Calculated properties

Formula; Symmetry; System; Method; Remark; Result; observed
LaAuZn2Al; Imm2; -; PBEsol; -; "polycrystalline longitudinal sound velocity 3.953 km/s; transverse wave speed cT in a polycrystalline solid 1.895 km/s; Debye temperature ΘD from the average sound velocity 234.7 K"; -
MgIn₂SnAs₄; I4̄2m, tetragonal; at a pressure of 1 GPa; MACE-MPA-0+D3(BJ) (machine-learned potential); -; lowest zone-center optical phonon frequency (negative if imaginary) 45.41 1/cm; -
SrZrO₃; C2/m, monoclinic; -; r2SCAN; -; atomic volume 15.3 Å3/atom; SrZrO3 (Pnma): volume 13.79 Å³/atom (diffraction)
InGa6As7; I-4m2; -; BEEF-vdW; -; E_f -0.32 eV per atom; -
TiNbRu₃Al; Amm2, orthorhombic; -; BEEF-vdW; -; DOS near EF (about ±0.2 eV) 0.218 states/eV per atom; -
Mg₃Hf₄Zr₂; P1̄, triclinic; -; PET-OMAD-S (machine-learned potential); -; E_f 0.07 eV per atom; -
TaV₃Si₂C₂; P3m1, trigonal; lattice parameters set to TaV₃Ga₂C₂ values; r2SCAN; -; "average nearest-neighbor distance 2.217 Å; mean bond length between the Si site and its 12 nearest neighbours 2.829 Å"; -
Os₃As₂; P3̄m1, trigonal; -; optB88-vdW; -; "elastic stiffness constant C33 248.8 GPa; elastic stiffness constant C44 73.92 GPa; ν_VRH 0.370; polycrystalline longitudinal sound velocity 4.420 km/s; transverse wave speed cT in a polycrystalline solid 2.008 km/s; Debye temperature ΘD from the average sound velocity 267.3 K"; -
Ru₄GeSi₃; R3, rhombohedral; at a pressure of 4 GPa; r2SCAN; -; ΔV/V -1.782 %; -
3R-WS₂; -; +1.2% shear, axes [112̄0] and [11̄00]; PET-OMat-S+D3(BJ) (machine-learned potential); -; lowest zone-center optical phonon frequency (negative if imaginary) 292.0 1/cm; -
Cd₄SSe₂Te; Amm2, orthorhombic; -; PBEsol; -; "lowest zone-center optical phonon frequency (negative if imaginary) 25.94 1/cm; Tr(κL)/3 at 300 K 3.994 W m-1 K-1; Tr(κL)/3 at 300 K with zero isotopic mass variance 4.045 W m-1 K-1"; -
Pt₂Ga₂Al; P3̄m1, trigonal; lattice parameters set to Ni₂Ga₂Al values; r2SCAN; -; "phonon-limited basal-plane resistivity at 300 K 4.303 μΩ·cm; phonon resistivity ρph parallel to c at T = 300 K 6.047 μΩ·cm; EPC constant λ 0.169; electronic mean free path at T = 300 K 32.09 nm"; -
VPd₂Ag; Fmmm, orthorhombic; -; PET-OMat-S (machine-learned potential); -; "G_Hill 63.96 GPa; Young's modulus (Voigt–Reuss–Hill average) 166.2 GPa; ω_max(Γ) of the simulation cell 216.5 1/cm; ν_VRH 0.299; polycrystalline longitudinal sound velocity 4.716 km/s; transverse wave speed cT in a polycrystalline solid 2.523 km/s"; -
Nb₂Mo; P4/mmm, tetragonal; -; HSE03; -; atomic volume 16.9 Å3/atom; -
Al₄NSb₃; I4̄2m, tetragonal; +1.5% uniaxial deformation along [110]; PBEsol; -; atomic volume 22.8 Å3/atom; -
CuAu-ordered AlGaN₂; -; (1+1) SL; PBEsol; -; atomic volume 10.9 Å3/atom; -
InO; I4/mmm, tetragonal; (001) biaxial strain, ε∥ = +2%, ε⊥ = 0; r2SCANh; -; calculated E_gap 1.27 eV; -
CuHg₂GaTe₄; I4̄2m, tetragonal; -; PBEsol; -; compression modulus 48 GPa; -
tetragonal perovskite PbTiO₃; -; -; QSGW; -; calculated minimum direct band gap 4.785 eV; -
Hf₂TaSe₄Te₂; P3m1, trigonal; -; r2SCAN+D3(BJ); -; E_f -1.13 eV per atom; -
LiIrTe2; P-3m1; -; LDA; -; lowest zone-center optical phonon frequency (negative if imaginary) 150.3 1/cm; -
stannite Cu₂HgSnS₄; -; uniaxial ε_[110] = +2%, ε⊥ = 0; r2SCAN; without LO-TO splitting; ω_max(Γ) 334 1/cm; -
InGa₂P₃; I4̄m2, tetragonal; at a pressure of 8 GPa; CAM-B3LYP; -; calculated E_gap 4.66 eV; -
Ba₂SrInC; P4/mmm, tetragonal; -; MS-PBEl; -; atomic volume 35.5 Å3/atom; -